First-principles data

graphite (C) (P6$_3$/mmc) | rev-vdW-DF2 | mean atomic volume: 8.7 Å^3/atom [observed: volume 8.82 Å³/atom (diffraction)]
Sb4Te5Se (P1), neutral H interstitial, 30-atom cell, from the pure elements | MACE-MPA-0+D3(BJ) (machine-learned potential) | formation energy E$_f$: 0.53 eV
SnGeSi14 (Amm2) | PET-MAD-S 1.6 (machine-learned potential) | mean atomic volume: 21.1 Å^3/atom
ordered TlIn$_{0.5}$Ga$_{0.5}$Se$_2$ (I$\bar{4}$2m) | DFT (r2SCAN) | m$_e$*: 0.41 m_e
Sc2O3, (0001) film, about 7 Å thick, with S for the outermost O | rSCAN | calculated electronic band gap: 0.00 eV
YB$_{12}$ (Fm$\bar{3}$m) | DFT (PBEsol) (remark: doubtful) | density of states within about 0.4 eV of the Fermi energy: 0.075 states/eV per atom
SiGe (Cm), neutral Ge vacancy (site 1 of 6), 36-atom cell | DFT (PBEsol) | avg. 1NN radial relaxation around the defect (+ outward, − inward): -0.616 Å | maximum change in position of a host atom: 2.109 Å
MoS2, sheet | DFT (PBEsol) | electron affinity: 4.35 eV
(100)-oriented In$_2$AlSb$_3$ surface (I$\bar{4}$m2), film thickness 6.8 Å | PBEsol+D3(BJ) (remark: doubtful: it includes the strain energy of another functional's geometry) | surface energy: 0.77 J m-2
Pt2Ga3 (P-3m1) | DFT (PBEsol) | density of states within about 0.2 eV of the Fermi energy: 0.228 states/eV per atom
ordered Mg$_{0.5}$Zn$_{0.5}$S$_{0.5}$Se$_{0.5}$ (P3m1), neutral selenium-site vacancy (next to 4 Mg), 48-atom supercell | HSEsol | calculated largest gap near E$_F$: 1.871 eV | calculated electronic gap between occupied and empty levels: 1.871 eV
BaPbN$_2$C$_2$S$_2$Cl$_2$ (Pm) | PET-OMat-S (machine-learned potential) (remark: doubtful: it includes the strain energy of another functional's geometry) | ΔE$_{mix}$ vs. P21/m BaNCSCl and P21/m PbNCSCl: 8.358 meV/atom
ordered Hf$_{0.5}$Zr$_{0.5}$N (P$\bar{6}$m2), scandium replacing zirconium, substituted fraction x = 1/9 | DFT (PBEsol) | density of states within about 0.4 eV of the Fermi energy: 0.247 states/eV per atom
Ge$_3$N$_2$O$_3$ (Cmcm) | DFT (PBEsol) | highest Γ-point phonon frequency of the simulation cell: 843.5 cm^-1
(0001)-oriented hexagonal Gd$_2$O$_3$ surface, film thickness 5.8 Å | DFT (PBEsol) (remark: doubtful: it includes the strain energy of another functional's geometry) | surface energy: 0.82 J m-2
AlCu2InO4 (P-3m1), (11-20) surface, 4.7 Å film | HSEsol | E$_{vac}$ − E$_{VBM}$: 5.31 eV
CuZn$_2$AlSe$_4$ (I$\bar{4}$2m), cadmium replacing aluminum, substituted fraction x = 1/4 | DFT (PBE) (remark: doubtful) | total magnetization of the cell: 0.349 μ_B | largest on-site spin moment: 0.062 μ_B
Ta5Ge3 (Fmmm), neutral Ta vacancy (11-fold site), 32-atom cell, Ta-rich | DFT (PBE) | formation energy E$_f$: 2.02 eV
Mg$_2$ZnSi$_3$N$_6$ (P31m) | DFT (PBE) (remark: doubtful) | orientationally averaged effective hole mass (harmonic average): 0.867 m_e
PtIn$_2$ (Fm$\bar{3}$m), zinc replacing indium, substituted fraction x = 1/16 | PET-OMAD-S (machine-learned potential) | substitution energy: 0.46 eV
IrNiGaBi (Pmn2$_1$) | PET-OMat-S (machine-learned potential) (remark: without LO-TO splitting) | highest Γ-point phonon frequency: 236 cm^-1
moganite (SiO$_2$) (C2/c), nitrogen replacing oxygen (site 2 of 3), N doping level: 8.33% | HSE06@PBE | calculated largest gap near E$_F$: 3.615 eV | calculated electronic gap between occupied and empty levels: 2.794 eV | total magnetization of the cell: 1 μ_B | largest on-site spin moment: 0.285 μ_B [observed: undoped SiO2 (α-quartz, P3121): band gap 8.9 eV]
L10 MnGa | DFT-LDA | net magnetization: 1.21 μB/atom
ordered In$_{0.5}$Ga$_{0.5}$As, (100) slab, ~12 Å thick ({11-20} of the parent hexagonal lattice), outermost As replaced by P | PBE+D4 | electron affinity: 4.17 eV
Nb$_2$CSn MAX phase, chlorine replacing carbon, substituted fraction x = 1/8 | DFT (r2SCAN) | cell parameter a: 3.308 Å | unit-cell parameter c: 13.73 Å | ⟨d⟩ from the doped site to its 6 NNs: 2.392 Å | atomic volume change ΔΩ/Ω$_0$: 2.252 %
rock-salt KI, neutral native iodine interstitial, 32-atom supercell | DFT (PBEsol) | maximum change in position of a host atom: 0.519 Å
Y$_4$InCu$_3$ (Im$\bar{3}$m) | DFT (r2SCAN) | incompressibility: 70 GPa
Ga$_2$NAs (Pmn2$_1$) | DFT (PBEsol) | density of states within about 0.2 eV of the Fermi energy: 0.049 states/eV per atom
WSiGe (Cmmm), (010) surface, 8.0 Å film | DFT (PBE) | density of states within about 0.2 eV of the Fermi energy: 0.454 states/eV per atom
Au$_4$In$_7$Sb (Amm2), neutral antisite gold on the indium sublattice (site 3 of 5), 24-site supercell, all Δμ = 0 relative to the elemental phases | MACE-MPA-0 (machine-learned potential) | formation energy E$_f$: 0.29 eV
(10$\bar{1}$0)-oriented CoMn surface (R$\bar{3}$m), film thickness 5.6 Å | DFT (PBE) (remark: doubtful) | work function Φ: 4.03 eV
ordered K$_{0.5}$Li$_{0.5}$NbO$_3$ (P1), titanium replacing niobium (3-fold site), substituted fraction x = 1/6 | PBE+U | total magnetization of the cell: 1 μ_B | largest on-site spin moment: 0.185 μ_B